PBE+D3(BJ) run on Sb2OTe2, 2D form, biaxial strain ε_∥ = +1.5% finished: CBM depth below vacuum = 3.69 eV
PBEsol run on Cs2O, sheet finished: CBM depth below vacuum = 1.06 eV
MACE-MPA-0 (machine-learned potential) run on KAsSiO (No. 160) (remark: doubtful: it relaxed to a cell whose proportions differ from the given one's by over 8%) finished: enthalpy of formation = -0.59 eV atom⁻¹
r2SCAN run on ZrTi3Si4 (Pmc21), Pmc21 order with 40% unlike pairs finished: average DOS within approximately ±0.4 eV of the Fermi level = 0.362 states/eV per atom, ΔE relative to the P21/m configuration = -2.408 meV atom⁻¹
HSE06@PBE run on HfZr3O8 (No. 25) finished: computed band-gap energy = 6.15 eV
PBE0@PBE run on Al2AsPO8 (No. 16), -1.6% (100) biaxial strain finished: computed band-gap energy = 6.22 eV
mBJ run on zinc silicate-II, -0.75% (001) biaxial strain finished: computed direct band gap = 4.996 eV; vs lab value: unstrained Zn2SiO4 (willemite, R-3): band gap 5.4 eV
PBEsol run on CoNiCu2 (Imm2), +3% uniaxial strain along [001] finished: volume per atom = 11.1 A^3/atom
PBE run on InGaSe2, 2D form finished: mean 2D Young's modulus = 54.38 N/m
PBE run on PbCaRu2O6 (No. 121), uniaxial strain ε = -2% along [100] finished: magnetization M = 0.34 μ_B/atom
MACE-MPA-0 (machine-learned potential) run on Mg4SSeTe2 (No. 111), +1% (001) biaxial strain finished: volume per atom = 29.7 A^3/atom
TASK run on WSeTe (No. 186) finished: effective mass of electrons = 0.44 m0
PBE run on TiZn2 (P63/mmc) finished: volume per atom = 15.2 A^3/atom; vs lab value: volume 15.19 Å³/atom (diffraction)
PET-MAD-S 1.6+D3(BJ) (machine-learned potential) run on 21R-silicon carbide, uniaxial strain ε = +3% along [0001] finished: strain-induced change in total energy = 13.72 meV atom⁻¹, uniaxial stress σ (positive in tension) = 14.25 GPa
PET-MAD-S 1.6+D3(BJ) (machine-learned potential) run on In2TeSe (No. 160) finished: volume per atom = 32.2 A^3/atom
PBEsol run on Cs2CdPbBr6 (No. 123) finished: volume per atom = 36.9 A^3/atom
PBEsol run on Li4AgInPb2 (No. 166) finished: volume per atom = 18.7 A^3/atom
optB88-vdW run on YNbCu2Si4 (P4mm) finished: enthalpy of formation = -0.31 eV atom⁻¹
PBE run on rhombohedral lanthanum gallate, +2.4% equibiaxial strain in (0001), other strain components zero finished: mean nearest-neighbour distance = 2.124 Å, minimum first-shell coordination distance d_min of O = 2.046 Å, maximum distance from O to its first-shell neighbors = 2.046 Å
SevenNet-0 (machine-learned potential) run on Co2PtMn (No. 47) (remark: not the ground state; doubtful: it relaxed to a cell whose proportions differ from the given one's by over 8%) finished: min. optical phonon freq. at Γ (imag. as negative) = 88.10 cm^-1
r2SCAN run on TiSiC2 (No. 156), P3m1 chemical order, 38% hetero-pairs finished: m_h* (harmonic average over directions) = 0.712 m0
PBE run on RuFe3N (No. 5) finished: enthalpy of formation = 0.22 eV atom⁻¹
HSE06 run on lanthanum ferrite (No. 221) finished: maximum local spin moment = 4.249 μ_B; vs lab value: LaFeO3 (orthorhombic perovskite, Pnma): ordered moment 4.6 μB (for Fe)
MACE-MPA-0 (machine-learned potential) run on Pd2PtNi5 (Cmmm) finished: min. optical phonon freq. at Γ (imag. as negative) = 85.04 cm^-1